crystal & symmetry & case & lab value & functional & remark & result \\
\hline
Ag$_{5}$Ti$_{3}$ & P4/mmm, No. 123 & on the lattice of Ti3Pd5 & - & PBEsol & - & mean distance to the nearest neighbour 2.699 Å; mean distance from the Ag site to its first shell of neighbours 2.801 Å \\
cubic HfPbO$_{3}$ & Pm$\bar{3}$m, No. 221 & - & - & PW91 & doubtful & hole mass (harmonic mean over directions) 1.695 m_e \\
Mg4SSeTe2 & P3m1 & - & - & MACE-MPA-0 (machine-learned potential) & - & shear modulus (Hill average) 14.82 GPa; Young's modulus (Hill average) 39.97 GPa; elastic constant C11 65.44 GPa; elastic constant C12 35.83 GPa; elastic constant C13 30.59 GPa; elastic constant C33 70.43 GPa \\
BaTiO3 & Amm2 & -2.4% uniaxial strain along [100] & unstrained BaTiO3 (Amm2): volume 12.85 Å³/atom (diffraction) & PET-MAD-S 1.6 (machine-learned potential) & - & volume 13.0 Å³ per atom \\